Simulation summary

Measurements on CaFCl (P4/nmm) find a refractive index of 1.668 (at 589 nm, in the basal plane). GGA-PBE predicts that rorisite (CaFCl) (space group P4/nmm) has a lowest optical phonon at the zone centre (negative if imaginary) of 122.9 cm⁻¹, a mean electronic relative permittivity of 3.020, a long-wavelength refractive index (mean over directions) of 1.738 and a birefringence (extraordinary less ordinary index) of -0.032. GGA-PBE gives VTiS4 (space group P-3m1, trigonal) a magnetic moment of 0.1 μB/atom. PBE+D3(BJ) gives Bi4AsTe4I (space group C2/m, monoclinic) (+3% equibiaxial strain in (100)) a longest distance from I to its first shell of neighbours of 3.343 Å and a strain normal to the (100) plane of -3.494 %. As measured, MnNi3 (Pm-3m) has a saturation moment per atom of 1.1 μB (Cu3Au type, 0 K, ordered). r²SCAN gives L12 MnNi3 (space group Pm-3m, cubic) a magnetic moment of 1.4 μB/atom. HSE06@PBE predicts that AlGa2As3 (space group R3, rhombohedral) has a calculated band gap of 1.2 eV. PET-OMAD-S (machine-learned potential) gives In2ScLuN4 (space group Cm, monoclinic) a formation energy of -0.8 eV/atom. HSE06@PBE gives In2Ga2P3As (space group Pmm2) (-2% uniaxial strain along [100]) a calculated smallest direct gap of 1.271 eV. MS2 predicts that IrPd2Ti (space group Fm-3m, cubic) (remark: doubtful: it includes the strain energy of another functional's geometry) has a formation energy of -0.2 eV/atom.